Calculated properties

Mg6CuGa2 (P-62m); PBEsol; E_f: -0.12 eV per atom
In2Ga3N5 (Imm2); r2SCAN (remark: without LO-TO splitting); ω_max(Γ): 676 cm^-1
BaCaMg4Sb2Bi2 (Cm); r2SCAN; ε∞ (isotropic average): 9.742; static refractive index n(0) averaged over directions: 3.121
YZn2GaAl (Imm2); PBEsol (remark: without LO-TO splitting); ω_max(Γ): 284 cm^-1
BaCaAg2As2 (P-3m1), (11-20) plane strained biaxially by +2%; PET-MAD-S 1.6 (machine-learned potential); lowest zone-center optical phonon frequency (negative if imaginary): 56.95 cm^-1
NaBaAs (F-43m); r2SCAN; lattice parameter a: 7.491 Å; D_calc: 3.717 g cm⁻³; mean NN distance: 3.244 Å; average distance d_avg from Ba to the 4 nearest atoms: 3.244 Å
W2NbIr (P4_2/mmc); r²SCAN+SOC; calculated Eg: 0.00 eV
Na3InP2 (Ibam), (001) plane strained biaxially by -3%; PBEsol; lowest zone-center optical phonon frequency (negative if imaginary): 20.70 cm^-1
Pb3SnSe2S2 (C2/m); r²SCAN+rVV10 (remark: doubtful: the gap is so narrow that the bands may be inverted); harmonic average of the effective mass of holes over crystal directions: 0.092 m0
Y2ZnNi3 (R-3m); PBEsol; compression modulus: 117 GPa
CuInTe2 (copper indium ditelluride) (R3m); r2SCAN; lowest zone-center optical phonon frequency (negative if imaginary): 33.25 cm^-1; κl,avg (300 K): 5.206 W/(m·K); lattice thermal conductivity κ⊥ (normal to c) at 300 K: 6.141 W/(m·K); κL along the c axis at 300 K: 3.336 W/(m·K); isotopically pure lattice thermal conductivity κ_pure at 300 K, averaged over x, y and z: 5.250 W/(m·K); vs measured: CuInTe2 (I-42d): thermal conductivity = 5.4 W/(m K) (300 K), thermal conductivity = 6.2 W/(m K) (295 K); CuInTe2 (chalcopyrite, I-42d): thermal conductivity = 4.9 W/(m K) (300 K)
wurtzite cadmium monoxide (P6_3mc), +1% uniaxial deformation along [1-100]; SOGGA; lowest zone-center optical phonon frequency (negative if imaginary): 55.01 cm^-1
CsGaTe2 (C2/c); r2SCAN; calculated lowest direct bandgap: 1.944 eV
MgZn3Se3Te (Amm2), +1.5% biaxial strain in the (001) plane; r2SCAN; largest Mg–ligand distance in the first coordination shell: 2.610 Å; out-of-plane strain ε⊥ for the (001) orientation: -1.831 %
Mo2TiS5Se (Cm), constrained to the Hf2TiS5Se lattice; r²SCAN+rVV10; density of states within about 0.2 eV of the Fermi energy: 0.343 states/eV per atom
Ta3V3Se4 (Amm2); r²SCAN+rVV10; E_f: -0.57 eV per atom
Pd7In (Fm-3m); LDA (remark: doubtful); density of states within about 0.2 eV of the Fermi energy: 1.314 states/eV per atom
BiCuSeO (P4/nmm), at 6 GPa; r2SCAN; mean atomic volume: 16.3 Å^3/atom
Ca2PdIn (P4/mmm); rev-vdW-DF2; lowest zone-center optical phonon frequency (negative if imaginary): 68.93 cm^-1
Au2Cu3In (P-62m); rSCAN (remark: doubtful: it includes the strain energy of another functional's geometry); E_f: -0.01 eV per atom
CdHgZn3S3Te2 (Cm); vdW-DF-cx (remark: doubtful: it includes the strain energy of another functional's geometry); E_f: -0.50 eV per atom
La7In (Fm-3m); PBEsol; density of states within about 0.2 eV of the Fermi energy: 1.253 states/eV per atom
Cu2ScGaSe4 (I-42m); PBEsol; E_f: -0.69 eV per atom
LuMoO4Cl (P-1); HSE06; mean atomic volume: 16.9 Å^3/atom
CdHg3Te4 (P-43m); PBEsol; maximum phonon frequency at Γ (simulation cell): 144.1 cm^-1; excess enthalpy over a mechanical mixture of F-43m CdTe and F-43m HgTe: 3.279 meV atom⁻¹
Fe4Al3 (I4/mmm), +4.5% uniaxial deformation along [001]; MEAM (force field); lowest zone-center optical phonon frequency (negative if imaginary): 97.04 cm^-1
AgLaTe2 (R-3m); optB88-vdW; harmonic average of the effective mass of holes over crystal directions: 0.539 m0; Hill-averaged shear modulus GH: 13.42 GPa; Hill Young's modulus EH: 36.95 GPa; C11: 76.47 GPa; C12: 40.81 GPa
CdHg6S7 (R3m); PET-MAD-S 1.6 (machine-learned potential); mean atomic volume: 26.0 Å^3/atom
Ta2WN3 (P-62c), constrained to the Ta2NbN3 lattice; r2SCAN; mean NN distance: 2.078 Å; mean bond length between the W site and its 6 nearest neighbours: 2.170 Å
In4Al3Sb6As (R3m); PET-OMAD-S (machine-learned potential) (remark: without LO-TO splitting); ω_max(Γ): 316 cm^-1
BiIn (P4/mmm); LDA; density of states within about 0.2 eV of the Fermi energy: 0.562 states/eV per atom; mean Fermi velocity ⟨vF⟩: 9.433 10⁵ m/s
Ga4AlN2As3 (R3m); r²SCAN+SOC; density of states within about 0.2 eV of the Fermi energy: 0.089 states/eV per atom